First-principles data

Hf3VS8 in P-3m1, +1% (0001) biaxial strain / rVV10 / largest spin moment on one atom 1.153 μB / energy relative to the unstrained cell 1.973 meV/atom / mean in-plane stress, positive in tension 1.419 GPa
Al3As2Sb in I-4m2, lattice parameters set to Ga3As2Sb values / PBE+D4 / bulk modulus 65 GPa
Se (selenium) in C2/m, at 6 GPa / PBEsol+D3(BJ) (remark: doubtful) / density of states within about 0.2 eV of the Fermi level 0.117 states/eV per atom
PtNi3Ge2Si2 in Pm, at 3 GPa / GGA-PBEsol / density of states within about 0.2 eV of the Fermi level 0.323 states/eV per atom
NaSrHg2 in Fm-3m / GGA-PBEsol (remark: without LO-TO splitting) / highest zone-center phonon frequency 147 cm⁻¹
Pt2Al3 in P-3m1 / MACE-MPA-0 (machine-learned potential) / volume 16.2 Å³ per atom
InGa3Se3S in P3m1, at 3 GPa / PET-OMat-S+D3(BJ) (machine-learned potential) / lowest optical phonon at the zone centre (negative if imaginary) 31.24 cm⁻¹
KTlAl2Cl8 in Cmmm / GGA-PBEsol / lowest optical phonon at the zone centre (negative if imaginary) -61.64 cm⁻¹
MgZnO2 in Pmn21 / MACE-MPA-0 (machine-learned potential) / shear modulus (Hill average) 43.49 GPa / Young's modulus (Hill average) 117.0 GPa
ScBiSb2Se2Te4, two-dimensional structure / GGA-PBE / mean electron effective mass 0.17 electron masses
AgZn2GaO4 in P2/m / GGA-PBEsol / mean electron effective mass 0.41 electron masses
NaMoO2 in R-3m / GGA-PBE / volume 10.7 Å³ per atom
CdZn5O6 in Amm2 / SevenNet-0+D3(BJ) (machine-learned potential) / formation energy -1.12 eV per atom
CuI in P-3m1 / rSCAN / calculated smallest direct gap 2.100 eV [experiment: CuI (F-43m): band gap 3.12 eV]
MgSnZn2O4 in Cm / MACE-MPA-0 (machine-learned potential) / volume 13.7 Å³ per atom
Ag2NiSn in F-43m / GGA-PBE / density of states within about 0.2 eV of the Fermi level 0.414 states/eV per atom / mean Fermi velocity 8.074 10⁵ m/s